First-principles data

Calculations on Pu4S3Se (space group Pm-3m, cubic) (+1.6% biaxial strain in the (001) plane) with LDA yield a volume of 21.6 Å³/atom.
Calculations on 2H-CuO2Sc (space group P63/mmc, hexagonal) with PBEsol yield a volume of 12.5 Å³/atom. When it is measured, the volume is 12.74 Å³/atom (290 K, diffraction).
Calculations on Sc2C (space group P-3m1) (-2.25% biaxial strain in the (0001) plane) with LDA yield a volume of 16.4 Å³/atom.
With BEEF-vdW, we obtain for C8H2Cl4O4 (space group C2/m, monoclinic) a volume of 15.7 Å³/atom.
Calculations on Mg2PSb3 (space group Cmc21, orthorhombic) with PBE0 yield a volume of 30.9 Å³/atom.
With r²SCAN, we obtain for ZnMnAsO (space group P4/nmm) (spins parallel) a volume of 18.0 Å³/atom.
Calculations on MgIn2Se2Te2 (space group C2) (-1.2% biaxial strain in the (001) plane) with SevenNet-0 (machine-learned potential) yield a volume of 32.6 Å³/atom.
With HSE06, we obtain for O7PbSr3Ti (space group I4mm, tetragonal) a volume of 14.2 Å³/atom.
With PBEsol, we obtain for Au2BiIn (space group Pmmn, orthorhombic) a volume of 23.5 Å³/atom.
With HSE06, we obtain for AlBCu2S4 (space group Aem2, orthorhombic) a volume of 16.4 Å³/atom.
With HSE06+D3, we obtain for LaFAt2 (space group R3m) a volume of 33.4 Å³/atom.
With SevenNet-l3i5 (machine-learned potential), we obtain for LiAgSnN2 (space group P-4m2) a volume of 14.5 Å³/atom.
With HSE06, we obtain for B-type Sc2O3 (space group C2/m) (at 1.5 GPa) a volume of 10.9 Å³/atom. When Sc2O3 (Ia-3) at ambient pressure is measured, the volume is 11.96 Å³/atom (diffraction).
Calculations on Mg2NbN3 (space group C2/c) with SOGGA yield a volume of 12.1 Å³/atom.
Calculations on O9Pb3RuTiZr (space group Amm2, orthorhombic) with r²SCAN yield a volume of 13.2 Å³/atom.
With PBEsol, we obtain for Co4CuRu2 (space group R3m, rhombohedral) a volume of 11.5 Å³/atom.
With PBEsol, we obtain for MgSe5Te2Zn6 (space group R3m, rhombohedral) (+1.6% biaxial strain in the (0001) plane) a volume of 25.0 Å³/atom.
With SCAN, we obtain for NbPt (space group P2/m, monoclinic) a volume of 15.8 Å³/atom.
With rev-vdW-DF2, we obtain for AuBiSn (space group F-43m, cubic) a volume of 27.3 Å³/atom.
With PET-OMat-S (machine-learned potential), we obtain for Co4GeRu4Si3 (space group Pm, monoclinic) a volume of 12.3 Å³/atom.
Calculations on RuW2 (space group P-3m1, trigonal) with r²SCAN yield a volume of 15.3 Å³/atom.
With r²SCAN-L, we obtain for Sc2SeTe (space group P4/mmm, tetragonal) a volume of 23.0 Å³/atom.
With HSEsol, we obtain for Sb (space group Im-3m) (at 1 GPa) a volume of 25.1 Å³/atom. Experimentally, Sb (R-3m) at ambient pressure has a volume of 30.20 Å³/atom (diffraction).
Calculations on Ag6Cu (space group R-3, rhombohedral) with r²SCAN yield a volume of 16.5 Å³/atom.
With PBEsol, we obtain for calcium carbide (space group P-1, triclinic) a volume of 15.5 Å³/atom. As measured, it has a volume of 16.32 Å³/atom (diffraction).
Calculations on CuGeInS4 (space group I-4, tetragonal) with PBEsol+D3 yield a volume of 21.1 Å³/atom.
Calculations on AlCuSiTe4 (space group I-4, tetragonal) (-3% biaxial strain in the (001) plane) with PBEsol yield a volume of 27.9 Å³/atom.
Calculations on Br2Ca3ClP (space group P4/mmm, tetragonal) with HSE06 yield a volume of 28.2 Å³/atom.
Calculations on CsO8Sb2Ta (space group C2/m, monoclinic) with HSE06 yield a volume of 20.6 Å³/atom.
Calculations on HfS2Se2Sn (space group C2/m, monoclinic) with r²SCAN+rVV10 yield a volume of 24.7 Å³/atom.
With TM, we obtain for CdLiPtV (space group F-43m, cubic) a volume of 14.8 Å³/atom.
With PBEsol, we obtain for ScCsTe2O8 (space group P-3m1) a volume of 20.3 Å³/atom.